First-principles data

Experimentally, Bi2Te3 (rhombohedral tetradymite, R-3m) has a band gap of 0.14 eV (film, 10 layers, 300 K, ARPES). We ran r2SCAN on a sheet of Bi2Te3 (R-3m) (3 layers) and found that its computed band gap is 0.65 eV.
We ran SevenNet-l3i5+D3(BJ) (machine-learned potential) on an atomically thin sheet of paraguanajuatite (bismuth selenide) (1 monolayer) and found that its cleavage energy is 0.39 J/m2.
We ran rev-vdW-DF2 on the neutral O vacancy (next to 2 Cd, 1 Mg and 1 Sn) in magnesium cadmium tin oxide (Mg2CdSnO4) (Pm) (32-atom supercell) and found that its mean outward shift of the defect site's first shell of neighbours is -0.094 Å and its largest shift of a host atom is 0.419 Å.
We ran PBE+rVV10L on the rocksalt barium selenide (001) surface (Fm-3m) (9.9 Å thick layer) (remark: doubtful: it includes the strain energy of another functional's geometry) and found that its surface energy is 0.38 J/m2.
We ran vdW-DF on the neutral Mo vacancy in ordered W0.5Mo0.5Te2 (P-6m2) (24-atom host supercell, chemical potentials taken from the elemental phases) (remark: doubtful: it includes the strain energy of another functional's geometry) and found that its formation energy is 2.38 eV.
We ran PBEsol on the (001) surface of rutile MnF2 (P42/mnm) (8.3 Å film) (remark: not the ground state; doubtful: differences from other cells or methods may come from unequal k-meshes, smearings or other settings) and found that its largest spin moment on one atom is 3.972 μB.
When the rocksalt yttrium nitride (001) surface (12.1 Å thick layer) is calculated with LDA, the electron affinity is 3.43 eV.
We ran r²SCAN+rVV10 on a thin (100)-oriented layer of ordered W0.6Mo0.4 (film thickness ~13 Å, {211}-oriented with respect to the parent cubic axes, Ta in place of the outermost W) and found that its work function is 3.90 eV.
We ran SevenNet-0 (machine-learned potential) on Ta2VC3 (Immm) and found that its formation energy is -0.55 eV/atom.
In experiments on GaN (wurtzite, P63mc), the electron affinity is 4.1 eV (298 K). When the zincblende gallium nitride (110) surface (F-43m) (4.8 Å thick layer) is calculated with PBE, the electron affinity is 4.06 eV.
In the lab, bulk Co (P63/mmc) shows a band gap of 0 eV (a metal, no gap). When the alpha-cobalt (0001) surface (P63/mmc) (17.8 Å thick layer) is calculated with WC, the computed band gap is 0.00 eV.
When Cl at the S position (site 3 of 3) in ordered Hf0.6Zr0.4S0.6Se1.4 (P3m1) (site fraction 1/9) is calculated with r²SCAN+rVV10 (remark: doubtful: it includes the strain energy of another functional's geometry), the substitution energy is 0.13 eV.